Calculated properties

## FePt (R-3m, rhombohedral), magnetic moments reversed on every other (11-20) plane
DFT (PBE) results
net magnetic moment: 0.00 μB per atom
experiment: FePt (P4/mmm): saturation moment per atom = 1.7 μB (magnetization)

## WSSe (P-6m2, hexagonal)
DFT-LDA results
volume: 18.3 Å³ per atom

## Fe9AuSn2 (Cmmm)
DFT (PBEsol) results
formation energy: 0.08 eV per atom

## Ba2TeSeO6 (Pm, monoclinic)
SevenNet-l3i5 (machine-learned potential) results
volume: 19.0 Å³ per atom

## Ni2InSn (Fm-3m, cubic)
PET-OMat-S (machine-learned potential) results
volume: 15.8 Å³ per atom

## In2GaAlSe6 (R3, rhombohedral)
MACE-MPA-0 (machine-learned potential) results
lowest optical phonon at the zone centre (negative if imaginary): 31.59 cm⁻¹

## B20 PtAl (P213, cubic)
DFT (PBE) results
density of states within about 0.2 eV of the Fermi level: 0.184 states/eV per atom

## GdPtSn2 (P4/mmm, tetragonal)
MACE-MPA-0 (machine-learned potential) results
elastic constant C44: 41.83 GPa
Poisson's ratio (Hill average): 0.332
longitudinal speed of sound in a polycrystal: 3.372 km/s
transverse speed of sound in a polycrystal: 1.692 km/s
elastic Debye temperature: 199.8 K

## α-WP2, ε_[010] = -1.5%, uniaxial
DFT (PBE) results
density of states within about 0.2 eV of the Fermi level: 0.269 states/eV per atom

## BaAl2TiO6 (P4/mmm, tetragonal), in the unit cell of BaAl2HfO6
r2SCAN meta-GGA results
hole mass (harmonic mean over directions): 1.896 m_e

## AuNiPdSn (P3m1, trigonal), -1.2% isotropic strain within the (11-20) plane
DFT (PBEsol) results
strain normal to the (11-20) plane: 1.970 %

## SiSSe (P3m1, trigonal)
PBE+D3(BJ) results
elastic constant C13: 9.10 GPa
elastic constant C33: 37.88 GPa
elastic constant C44: 12.30 GPa
Poisson's ratio (Hill average): 0.213

## cubic GeTe (Fm-3m)
rSCAN results
volume: 26.6 Å³ per atom
experiment: volume = 27.16 Å³/atom (diffraction)

## AuAg3 (Pmmn, orthorhombic), +2.4% strain along [010], no Poisson relaxation
DFT (PBE) results
density of states within about 0.2 eV of the Fermi level: 0.240 states/eV per atom

## InAlPAs (Pmm2, orthorhombic)
PET-OMAD-S (machine-learned potential) results
formation energy: -0.33 eV per atom

## SnSe (Cmcm, orthorhombic), ε_[100] = -0.5%, uniaxial
rVV10 results
volume: 28.1 Å³ per atom
experiment: unstrained SnSe (Fm-3m): volume = 27.27 Å³/atom (diffraction)

## Sr2TiSnO6 (P4/mmm, tetragonal)
DFT (PBEsol) results
calculated band gap: 2.68 eV

## SiO2 (P3121, trigonal), at a pressure of 5 GPa
PBEsol0 results
calculated band gap: 8.41 eV
experiment: SiO2 (quartz, P3121) at ambient pressure: band gap = 9.0 eV (approximate)

## PtAg (Pm-3m, cubic)
TPSS results
mean Fermi velocity: 3.669 10⁵ m/s
energy relative to the P63/mmc structure: 217.4 meV/atom

## AuIn2Sn2 (C2/c, monoclinic), ε_[001] = +3.6%, uniaxial
DFT (PBE) results
remark: doubtful
energy relative to the unstrained cell: 3.816 meV/atom

## Cd2SeSO8 (Amm2, orthorhombic), +0.8% isotropic strain within the (001) plane
PBE+D3(BJ) results
mean electron effective mass: 0.41 electron masses

## cubic perovskite KNiF3 (Pm-3m, cubic), -1.5% isotropic strain within the (001) plane
DFT (PBE) results
highest zone-centre vibration of the computed cell: 479.2 cm⁻¹
largest spin moment on one atom: 1.545 μB
energy relative to the unstrained cell: 3.047 meV/atom
mean in-plane stress, positive in tension: -2.530 GPa
experiment: unstrained KNiF3 (cubic, Pm-3m): ordered moment = 2.2 μB (for Ni, 4.2 K)

## Hf2ZrNbO8 (Pmm2), +1.5% biaxial strain in the (001) plane, other dimensions held
DFT (PBE) results
energy relative to the unstrained cell: 8.501 meV/atom
mean in-plane stress, positive in tension: 8.277 GPa

## LaRu3Si2 (P6/mmm, hexagonal), ε_[0001] = +3%, uniaxial
DFT (PBE) results
mean transverse strain: -1.099 %